Calculated properties

Calculations on Pb4FeTaO8 (space group Cmmm) with PBEsol yield a cell volume per atom of 14.3 Å³ per atom. With PBEsol, we obtain for Cd<sub>3</sub>S<sub>2</sub>Se (space group I-4m2) a cell volume per atom of 25.9 Å³ per atom. With PBEsol, we obtain for AgInTe2 (space group I-42d) (remark: doubtful: the gap is so narrow that the bands may be crossed or inverted) a calculated smallest valence-to-conduction band gap at the same k-point of 0.076 eV. Experiment gives it a smallest direct gap of 1.12 eV (300 K, absorption). Calculations on Si<sub>3</sub>C (space group P-4m2) ((001) plane strained biaxially by +1.2%) with WC yield a calculated VBM–CBM gap of 0.00 eV. Calculations on Ge<sub>3</sub>S<sub>4</sub>Se<sub>2</sub> (space group P-3m1) with HSE06 yield a calculated smallest valence-to-conduction band gap at the same k-point of 1.066 eV. With GW (G0W0 from PBE), we obtain for ordered GaP<sub>0.25</sub>As<sub>0.75</sub> (space group P3m1) (4.5 GPa) a calculated VBM–CBM gap of 1.39 eV. When GaP0.25As0.75 (alloy, F-43m) is measured, the band gap is 1.72 eV (film, photoluminescence). Calculations on Ga4P2AsSb (space group Pmm2) with PBEsol yield a calculated VBM–CBM gap of 0.28 eV. With PBE+D3(BJ), we obtain for ordered MoSe<sub>0.5</sub>Te<sub>1.5</sub> (space group P3m1) a calculated smallest valence-to-conduction band gap at the same k-point of 0.919 eV. Calculations on AsSbSeTe<sub>2</sub> (space group P2<sub>1</sub>/m) with PET-OMAD-S+D3(BJ) (machine-learned potential) yield a K<sub>0</sub> of 52 GPa. With WC, we obtain for 18R-zinc sulphide (-1% uniaxial strain parallel to [0001]) an electron effective mass m* of 0.17 m_0. When unstrained ZnS (phase not stated) is measured, the electron mass is 0.28 m_e (300 K). Calculations on NbW<sub>2</sub>Mo (space group P4mm) with PBEsol yield a lattice parameter along the a axis of 3.172 Å, a unit-cell edge length c of 6.359 Å, a crystal density of 14.44 g/cm³ and a mean nearest-neighbor separation of 2.740 Å. Calculations on WMoSeTe<sub>3</sub> (space group Pm) with optB88-vdW yield a cell volume per atom of 26.1 Å³ per atom. Calculations on cotunnite (lead(II) chloride) (space group Pnma) with HSE06@PBE yield a calculated VBM–CBM gap of 4.76 eV. In experiments on PbCl2 (Pnma), the band gap is 4.88 eV (orthorhombic, 298 K). Calculations on silver antimony sulfide (AgSbS<sub>2</sub>) (space group R3m) with r2SCAN yield a lowest zone-center optical phonon frequency (negative if imaginary) of 19.05 cm⁻¹. Calculations on Mo<sub>6</sub>SbSe<sub>8</sub> (space group R-3) with PBEsol yield a near-Fermi-level density of states (DOS, window half-width ≈ 0.4 eV) of 0.406 states/eV per atom. Calculations on Mg<sub>2</sub>PBr (space group P-6m2) with PBEsol yield a harmonic mean of the directional hole effective masses of 0.581 m_0, a VRH shear modulus G of 13.54 GPa, a Hill-averaged Young's modulus of 37.04 GPa, a c<sub>11</sub> of 56.78 GPa and a c<sub>12</sub> of 49.22 GPa. With MACE-MPA-0 (machine-learned potential), we obtain for V<sub>3</sub>C<sub>2</sub> (space group Pnma) a K<sub>0</sub> of 320 GPa. With PBEsol, we obtain for Li<sub>3</sub>NbS<sub>4</sub> (space group P-43m) an electron effective mass m* of 1.83 m_0. Calculations on AlB<sub>3</sub>P<sub>4</sub> (space group C2/m) with rVV10 yield a near-Fermi-level density of states (DOS, window half-width ≈ 0.4 eV) of 0.088 states/eV per atom. With PBEsol, we obtain for beta-SbO2 (space group C2/c) a harmonic mean of the directional hole effective masses of 1.264 m_0. Calculations on TiCo (space group R-3m) with LDA yield an enthalpy of formation of -0.11 eV atom⁻¹. Experimentally, TiCo (Pm-3m) has a formation enthalpy of -82.6 kJ/mol (298 K, direct synthesis calorimetry). With WC, we obtain for MnCoNi<sub>2</sub> (space group Pmmm) (-3.6% uniaxial strain parallel to [100]) a near-Fermi-level density of states (DOS, window half-width ≈ 0.4 eV) of 1.307 states/eV per atom and a maximum local spin moment of 2.578 Bohr magnetons. Calculations on magnesium hafnate (MgHfO<sub>3</sub>) (space group R-3) with MACE-MPA-0 (machine-learned potential) (remark: without LO-TO splitting) yield a highest optical phonon frequency at Γ of 633 cm⁻¹. With HSE06@PBE, we obtain for BeCd<sub>4</sub>Zn<sub>3</sub>O<sub>8</sub> (space group Pm) a calculated VBM–CBM gap of 1.69 eV. With PBE+U, we obtain for Gd<sub>2</sub>CdO<sub>2</sub>Se<sub>2</sub> (space group P4<sub>2</sub>/nmc) an enthalpy of formation of -2.64 eV atom⁻¹. Calculations on Li<sub>2</sub>TaNbO<sub>6</sub> (space group R3) ((0001) in-plane biaxial strain of +2%, no out-of-plane cell relaxation) with PBEsol yield a calculated VBM–CBM gap of 3.40 eV. Calculations on ZrSi<sub>5</sub>N<sub>8</sub> (space group R-3m) with GFN1-xTB (tight binding) (remark: without LO-TO splitting) yield a highest optical phonon frequency at Γ of 756 cm⁻¹. Calculations on Mg4SnSiO8 (space group P3m1) with TPSS yield a calculated VBM–CBM gap of 3.18 eV. With rigid-ion Morse (force field), we obtain for Al<sub>4</sub>MgZnO<sub>8</sub> (space group F-43m) ((111) plane strained biaxially by +2%) an E(ε) − E(0) of 9.543 meV per atom and an average of the two in-plane principal stresses (tension taken as positive) of 7.980 GPa. With PBEsol, we obtain for WMo<sub>6</sub>CrN<sub>8</sub> (space group Pm) a near-Fermi-level density of states (DOS, window half-width ≈ 0.4 eV) of 0.450 states/eV per atom. Calculations on α-beryllium chloride (space group Ibam) ((100) plane strained biaxially by +1%) with rVV10 yield a lowest zone-center optical phonon frequency (negative if imaginary) of 79.09 cm⁻¹. With PET-MAD-S 1.6 (machine-learned potential), we obtain for W<sub>2</sub>CoPtP<sub>2</sub> (space group Pmn2<sub>1</sub>) ((001) plane strained biaxially by -1.5%) a cell volume per atom of 13.1 Å³ per atom.